Simulation summary

[DFT (r2SCAN)] rhombohedral HfZr4N5 in R-3m: computed band gap = 0.00 eV
[PET-MAD-S 1.6+D3(BJ) (machine-learned potential)] trigonal CdHgS2 in P3m1, P3m1 order with 17% unlike pairs: energy relative to the P3m1 order with 33% unlike pairs = -0.555 meV/atom
[MACE-MPA-0 (machine-learned potential)] rhombohedral Mg2AsBr in R3m: lowest optical phonon at the zone centre (negative if imaginary) = 50.51 cm⁻¹
[DFT-PBE] cubic K2SeBr6 in Fm-3m, +2% uniaxial strain along [111]: volume = 34.1 Å³/atom; vs experiment: unstrained K2SeBr6 (Fm-3m): volume 30.91 Å³/atom (diffraction)
[PET-OMat-S (machine-learned potential)] orthorhombic Hg3S2Se in Imm2: formation energy = -0.14 eV/atom
[DFT-PBEsol] tetragonal BaCaSn2O6 in P4/mmm: bulk modulus = 156 GPa
[DFT-PBEsol] monoclinic SnGe5N8 in Pm, +2.4% biaxial strain in the (001) plane: computed band gap = 1.33 eV
[DFT (LDA)] trigonal SrMg2Bi2 in P-3m1: computed smallest direct gap = 0.479 eV
[DFT (r2SCAN)] cubic RbPbBr3 in Pm-3m: volume = 41.6 Å³/atom
[PET-MAD-S 1.6 (machine-learned potential)] monoclinic Hf2S3O in P2_1, -2.4% biaxial strain in the (001) plane: volume = 18.2 Å³/atom
[DFT-PBEsol] orthorhombic CsRbPt3S4 in Cmmm: formation energy = -0.76 eV/atom
[SCAN] Bi2Se3, nanosheet: electron affinity = 5.06 eV